Simulation summary

[hybrid DFT (HSE06)] Tl2MnPdF6 [P4/mmm]: ΔEf = -2.04 eV per atom
[DFT (r2SCAN)] Th3Zr2Pt5Sn5 [C2]: ΔEf = -1.13 eV per atom
[r2SCAN+rVV10] Hg7O6Cl2 [P-1]: ΔEf = -0.51 eV per atom
[DFT (r2SCAN)] Ti4MoAs4 [I4/m]: ΔEf = -0.86 eV per atom
[PBE+U] LiFeF4 [P-421m]: ΔEf = -2.83 eV per atom
[DFT (PBE)] Ti8O [P-3m1]: ΔEf = -0.63 eV per atom
[r2SCAN+rVV10] NaZn13-type BaCu13: ΔEf = 0.00 eV per atom
[DFT (PBE)] Ba2InBSe5 [P2/m]: ΔEf = -1.11 eV per atom
[r2SCAN+rVV10] AgBiSBr2 [Cmcm]: ΔEf = -0.57 eV per atom
[hybrid DFT (HSE06)] RbAu(SO4)2 [P-1]: ΔEf = -1.24 eV per atom
[DFT (PBE)] ZrGeO4 [I41/a]: ΔEf = -2.51 eV per atom
[DFT (r2SCAN)] CuMnF5 [C2/c]: ΔEf = -2.38 eV per atom
[PBE+U] Ca2FeNbO6 [R3]: ΔEf = -2.87 eV per atom
[DFT (PBE)] TiCoB [Pnma]: ΔEf = -0.67 eV per atom
[DFT (r2SCAN)] PbOs2O6 [Amm2]: ΔEf = -1.13 eV per atom
[DFT (PBE)] W3B2 [P4/mbm]: ΔEf = -0.27 eV per atom
[r2SCAN+U] ScWO4 [P21/c]: ΔEf = -2.89 eV per atom
[r2SCAN+rVV10] RaS2O7 [C2/c]: ΔEf = -1.91 eV per atom
[DFT (r2SCAN)] ZrNBr [R-3m]: ΔEf = -1.91 eV per atom
[r2SCAN+rVV10] BaGdCuTe3 [Cmcm]: ΔEf = -1.47 eV per atom
[r2SCAN+rVV10] K2La3Te4 [P-3m1]: ΔEf = -1.58 eV per atom
[r2SCAN+U] Ca2MnO4 [Cmce]: ΔEf = -2.78 eV per atom
[r2SCANh] orthorhombic Y2TiO5 [Pnma]: ΔEf = -3.77 eV per atom
[DFT (PBEsol)] Hf2FeSi2 [C2/m]: ΔEf = -0.87 eV per atom
[vdW-DF3-opt2] TlOCl [Pmmn]: ΔEf = -0.81 eV per atom
[DFT (r2SCAN)] Cu2GeSe3 [P31m]: ΔEf = -0.21 eV per atom [lab value: Cu2GeSe3 (Cc): formation enthalpy -170 kJ/mol (at 298 K, by electromotive force measurements)]
[DFT (r2SCAN)] SnP2S6 [R3]: ΔEf = -0.36 eV per atom
[DFT (r2SCAN)] Ca3Al2B14 [I4/mmm], no spin: ΔEf = -0.40 eV per atom
[r2SCAN+rVV10] AgBiTe2 [R-3m]: ΔEf = -0.18 eV per atom
[r2SCAN+U] Sr5Ni3O12 [P-1]: ΔEf = -1.92 eV per atom
[DFT (r2SCAN)] CuMnWTe4 [P-42c]: ΔEf = -0.13 eV per atom
[DFT (r2SCAN)] sulvanite-type Cu3NbSe4: ΔEf = -0.61 eV per atom